Computed values

Mg-Rh-Ga compound Mg3Rh3Ga in #65, (110) facet / LDA / surface energy: 1.53 J/m²
lanthanum copper cadmium arsenide (LaCuCdAs2) in #156 / r2SCAN / magnetic moment: 0.00 μB per atom
Na2Ti6O13 in C2/m / HSE06 / volume: 12.1 Å³ per atom; vs measured: volume 12.20 Å³/atom (diffraction)
orthorhombic barium disilicide / HSE06 / theoretical band gap: 1.25 eV; vs measured: band gap 1.24 eV (diffuse reflectance)
tantalum telluride (Ta3Te2) in #139 / r2SCAN+D4 / theoretical band gap: 0.00 eV
lanthanum platinum selenide (La4PtSe3) in #166 / r2SCAN+rVV10 / formation energy: -1.98 eV per atom
NaSbBr4 in P2/c, (22-1) surface / r2SCAN+rVV10 / surface energy: 0.21 J/m²
Ba-Mg-Al compound BaMg8Al4 in #139 / r2SCAN / volume: 22.4 Å³ per atom